Experimentally, NiTiO3 (R-3) has a saturation moment per atom of 0.446 μB (in a saturating field, 1.5 K, pulsed-field magnetisation). PBE+D3 predicts that ilmenite nickel titanate (space group R-3, no. 148) (remark: D3 may have made this false; in its own antiferromagnetic order) has a magnetization M of 0.00 Bohr magnetons per atom.
Measurements on LiMgVO4 (Cmcm) find a band gap of 3.43 eV (powder, UV-Vis diffuse reflectance). PBE0 predicts that LiMgVO4 (space group Cmcm, no. 63) has a calculated energy band gap of 6.01 eV.
In experiments on SrF2 (Fm-3m), the static permittivity is 6.6. RPBE gives cubic SrF2 (space group Fm-3m) a static dielectric constant κ of 9.1.
HSE06 gives Ba6SbB3S12 (space group P21/c, no. 14) a calculated energy band gap of 3.41 eV.